DFT results

r²SCAN run on Ga₃In₃P₂Sb₄ (space group Cm), substitutional Si impurity at the In site (Si_In) (site 3 of 3), 1 out of 9 finished: length of lattice vector a = 14.31 Å, cell parameter along the b axis = 4.336 Å, length of lattice vector c = 12.21 Å, avg. dopant–NN distance (4 neighbors) = 2.509 Å, relative change in volume per atom = -1.144 %
r²SCAN run on NiK₃O₂ (space group P4₁2₁2) finished: length of lattice vector a = 6.023 Å, length of lattice vector c = 13.75 Å; vs experiment: a = 6.034, c = 14.062 Å (303 K, powder X-ray diffraction)
PBEsol run on HNiOCl (space group R3m), (010) surface, 4.9 Å slab finished: work function Φ = 5.86 eV
r²SCAN run on ZrMnY₂S₆ (space group R3), neutral Zr on the Y site (Zr_Y) (site 2 of 2), 30 atoms per supercell (remark: doubtful) finished: net magnetic moment of the simulation cell (spin only) = 14 μB
r²SCAN run on AcCoOsO6 (space group P312) finished: length of lattice vector a = 5.084 Å, length of lattice vector c = 5.322 Å
HSE06 run on Au₄SrBa (space group Immm), (100) surface, 9.5 Å slab finished: work function Φ = 3.14 eV
MS-B86bl run on K₃HWOS₄ (space group Pmn2₁), substitutional Se impurity at the S site (Se_S) (site 2 of 3), 1 out of 16 (remark: doubtful: it includes the strain energy of another functional's geometry) finished: substitutional energy = 0.29 eV
PET-OMat-S (machine-learned potential) run on InCuTeS (space group Cc) finished: bulk modulus B0 = 52 GPa
HSE06 run on Ca2PtP (space group Amm2), (010) surface, 4.3 Å film finished: computed bandgap energy = 0.00 eV
MS1 run on Ta2TiSiC4 (space group P3m1), Sc substituting for Ta (site 1 of 2), 1 in 8 finished: DOS within ~0.4 eV of EF = 0.256 states/eV per atom
r²SCAN run on Ga₂AuLa₃ (space group P4/mmm), (110) surface, 5.3 Å slab finished: average nearest-neighbor distance = 3.113 Å, film thickness (nucleus to nucleus) = 3.251 Å, minimum atomic pair distance r_min = 3.025 Å
MACE-MPA-0 (machine-learned potential) run on YSrO (space group C2/m) finished: lowest q = 0 optical phonon frequency ν_opt (minus sign if imaginary) = -34.57 1/cm
r²SCAN+SOC run on Al₂Ta₅TiC₄ (space group P-3m1), substitutional Zr impurity at the Ta site (Zr_Ta) (site 2 of 3), 1 out of 20 (remark: doubtful: it includes the strain energy of another functional's geometry) finished: substitutional energy = -0.26 eV
HSE06+D3 run on CdI2-type SiS2 (space group P-3m1), sheet, 2 layers finished: energy of cleavage = 0.27 J m⁻²
PBEsol run on InRh₂Hf₂ (space group P4/mbm), (101) surface, 10.3 Å slab (remark: doubtful) finished: DOS within ~0.2 eV of EF = 0.652 states/eV per atom
HSE06 run on AlMn₂O₆, (10-10) film, slab thickness of about 8 Å, indexed in the ordered cell, Mn atoms nearest the surface replaced with Fe (remark: doubtful) finished: EA = 6.65 eV